First-principles data

When trigonal InGa2Al3Sb6 (P3m1, no. 156) ((11-20) in-plane biaxial strain of +2%, no out-of-plane cell relaxation) is calculated with DFT (r2SCAN), the calculated smallest direct gap is 0.173 eV.
We ran DFT (r2SCAN) on Sc2S3 (R-3) (at 1.5 GPa) and found that its calculated smallest direct gap is 2.076 eV. As measured, Sc2S3 (Fddd) at ambient pressure has a band gap of 2.53 eV (powder, diffuse reflection spectroscopy).
We ran MS-B86bl on zinc-blende BeO (+1% (110) biaxial strain) and found that its calculated smallest direct gap is 7.627 eV. As measured, unstrained BeO (P63mc) has a band gap of 10.6 eV.
We ran PBE0 on monoclinic Sr2ZrTiO6 (C2/m, no. 12) ((001) in-plane biaxial strain of +1.6%, no out-of-plane cell relaxation) and found that its calculated smallest direct gap is 4.844 eV.
When CaB2SnO6 (R-3c) is calculated with HISS+SOC, the calculated smallest direct gap is 7.556 eV.
When rhombohedral Pb3Cd2S2Se3 (R3m, no. 160) is calculated with hybrid DFT (HSE06), the calculated smallest direct gap is 1.217 eV and the hole effective mass m_h* harmonically averaged over directions is 0.496 m0.
When delafossite ScCuO2 (R-3m) is calculated with TPSSh, the calculated smallest direct gap is 3.117 eV. Experimentally, it has an optical gap of 3.88 eV (3-layer polytype, powder, UV-vis absorption spectra).
When orthorhombic Sc2AlN3 (Immm, no. 71) (-1.5% axial strain in the [001] direction) is calculated with M05-2X, the calculated smallest direct gap is 5.949 eV.
We ran DFT (PBEsol) on trigonal Sr2CN2F2 (P-3m1, no. 164) and found that its calculated smallest direct gap is 3.775 eV.
When monoclinic Ca2PbBr6 (C2/m, no. 12) is calculated with TASK, the calculated smallest direct gap is 5.051 eV.
We ran hybrid DFT (HSE06) on tetragonal Rb2TiCl4Br2 (I4/mmm, no. 139) (+0.8% (001) biaxial strain) and found that its calculated smallest direct gap is 3.136 eV.
We ran DFT (PBEsol) on tetragonal Ac2SeSBr2 (P-4m2, no. 115) (+0.5% (001) biaxial strain) and found that its calculated smallest direct gap is 3.120 eV.
We ran hybrid DFT (HSE06) on cubic Al4As3Bi (P-43m, no. 215) and found that its calculated smallest direct gap is 0.988 eV.
When monoclinic SrPb5Te6 (C2/m, no. 12) (P = 1.5 GPa) is calculated with hybrid DFT (HSE06), the calculated smallest direct gap is 1.516 eV.
When monoclinic GeSi7 (Cm, no. 8) (with the lattice vectors of SnSi7) is calculated with DFT (r2SCAN), the calculated smallest direct gap is 1.153 eV.
When rhombohedral CsBr3 (R-3m, no. 166) is calculated with r2SCAN+rVV10+SOC, the calculated smallest direct gap is 2.361 eV.
We ran hybrid DFT (HSE06) on tetragonal Ca2TiO4 (I4/mmm, no. 139) and found that its calculated smallest direct gap is 3.798 eV.
We ran hybrid DFT (HSE06) on orthorhombic InGa3N4 (Amm2, no. 38) (+2% (001) biaxial strain) and found that its calculated smallest direct gap is 1.920 eV. Measurements on InGa3N4 (alloy, P63mc) find a band gap of 2.55 eV (film, 105 nm, 295 K, optical transmission).
We ran r2SCAN+D3(BJ)-ATM on delafossite YCuO2 (R-3m, no. 166) and found that its calculated smallest direct gap is 2.951 eV.
When monoclinic Ag2HgGeSSe3 (Cm, no. 8) is calculated with DFT (PBEsol) (remark: doubtful: the gap is so narrow that the bands may be crossed or inverted), the calculated smallest direct gap is 0.035 eV.
When Li2ZnGeSe4 (I-42m) is calculated with GW (G₀W₀@r2SCAN), the calculated smallest direct gap is 2.815 eV. In the lab, Li2ZnGeSe4 (Pc) shows a band gap of 2.5 eV (powder, diffuse reflectance).
We ran mTASK on thortveitite (Sc2Si2O7) (C2/m) and found that its calculated smallest direct gap is 6.353 eV.
We ran B3PW91 on monoclinic Sc2TlO4F (C2/m, no. 12) and found that its calculated smallest direct gap is 3.676 eV.
We ran PBEsol0 on AlB2N3 (Cm) (+1% biaxial strain in the (001) plane) and found that its calculated smallest direct gap is 5.244 eV.